Computed values

crystal	space group	case	functional	remark	result	experimental value
BiSbTe3	P2/m	-	Boltzmann equation in r2SCAN+rVV10	-	share of the lattice thermal conductivity that is tunnelling between modes at 300 K by the Boltzmann equation in r2SCAN 10.37 %; ratio of the best direction's lattice thermal conductivity to the worst's at 300 K by the Boltzmann equation in r2SCAN 3.59; lattice thermal conductivity in its worst direction at 300 K by the Boltzmann equation in r2SCAN 0.52 W/(m K); mean width of the phonons, as a share of their frequency, at 300 K by the Boltzmann equation in r2SCAN 2.95 %; mean lattice thermal conductivity at 300 K by the Boltzmann equation in r2SCAN 1.39 W/(m K)	BiSbTe3 (R-3m): thermal conductivity 1 W/(m K) (lattice part, p-type)
sulvanite-type copper niobium selenide	-	-	HSE06 hybrid DFT	-	calculated band gap 2.20 eV	band gap 2.17 eV (powder, diffuse reflectance edge)
strontium thioaluminate	Cccm	-	r2SCAN+rVV10	-	bulk modulus 43 GPa	-
ZrSi2O6	C2/c	wavelength: 248, thickness: 2000, diameter: 50, bias: 3, gap: HSE06, bands: semilocal, hole mobility: 70	a photodiode's simulation (drift-diffusion from r2SCAN and HSE06, with an input set by hand)	with an input set by hand	quantum efficiency at 248 nm 0.00 %; bandwidth-efficiency product 0.00 GHz	-
HgBi2	P-3m1	-	Meep, on r2SCAN	-	wire-grid extinction ratio at 365 nm 24.6 dB; wire-grid transmittance at 365 nm 80 %	-
B2 TiZn	Pm-3m	-	r2SCAN meta-GGA	-	energy of formation -0.23 eV/atom	-
ZnCo2S4	Fd-3m	(100) facet, spin polarisation off	r2SCAN meta-GGA	may be polar	surface energy 1.08 J/m2	-
Ca4Ta2O9	P-3c1	-	r2SCAN+rVV10	-	lattice thermal conductivity in its best direction at 300 K by the Boltzmann equation in r2SCAN 5.60 W/(m K)	-
SrNi2P4	Fddd	(100) facet, spin polarisation off	r2SCAN meta-GGA	-	work function 4.02 eV	-
Rb2GeTeO6	R3	-	r2SCAN meta-GGA	-	density 5.01 g/cm³; energy above competing phases 24 meV/atom; cohesive energy 4.06 eV/atom	-
germanium ditelluride	I-42d	-	a photodiode's simulation (drift-diffusion, with HSE06's gap and carriers and r2SCAN+rVV10's spectrum)	-	bandwidth-efficiency product 0.00 GHz; quantum efficiency at 980 nm 0.00 %	-
matsubaraite (Sr4Ti5Si4O22)	C2/m	(001) facet	r2SCAN meta-GGA	-	surface energy 1.18 J/m2	-
Bi12TiO20	I23	-	r2SCANh	-	net moment 0.00 μB/atom	-
Sr2Pd2Sn	Fdd2	-	r2SCAN meta-GGA	-	volume 25.9 Å³/atom	-
Ho2AgO4	Cmce	-	r2SCAN meta-GGA	-	volume 13.4 Å³/atom	-
Hf2AuAl3	R-3m	(0001) facet	r2SCAN meta-GGA	-	surface energy 1.85 J/m2	-
BeZnGe2As4	I-42m	-	HSE06 hybrid DFT	-	calculated least direct gap 0.77 eV	-
Ag3FeV2O8	C2/c	-	r2SCAN meta-GGA	-	bulk modulus 94 GPa	-
Y3MgN	Pm-3m	-	r2SCAN meta-GGA	-	density 4.36 g/cm³; energy above competing phases 2 meV/atom; cohesive energy 4.60 eV/atom; states at Fermi level 0.78 per eV per atom	-
AgMg2AlTe4	I-4	-	r2SCAN meta-GGA	-	shear modulus 15 GPa; Young's modulus 40 GPa	-
LiNbO3-type zinc metastannate	-	-	HSE06 hybrid DFT	-	lattice thermal conductivity in its best direction at 300 K by the Boltzmann equation in HSE06 8.33 W/(m K)	-
Cu2Fe2Ge4O13	P21/m	-	r2SCAN+U	-	energy of formation -1.63 eV/atom	-
copper zinc tin sulfide	I-4	-	r2SCAN meta-GGA	-	volume 19.8 Å³/atom	volume 20.02 Å³/atom (293 K, diffraction)
indium monoxide	I4/mmm	-	self-consistent phonons (a learned potential corrected by r2SCAN+rVV10, on DFT's structure as the potential relaxed it when warm)	-	vibrational free energy at 600 K by SCPH in a potential corrected to r2SCAN -88.6 meV per atom; volume at 600 K by SCPH in a potential corrected to r2SCAN 18.29 Å³ per atom; anharmonicity σ at 600 K by SCPH in a potential corrected to r2SCAN+rVV10 0.317	-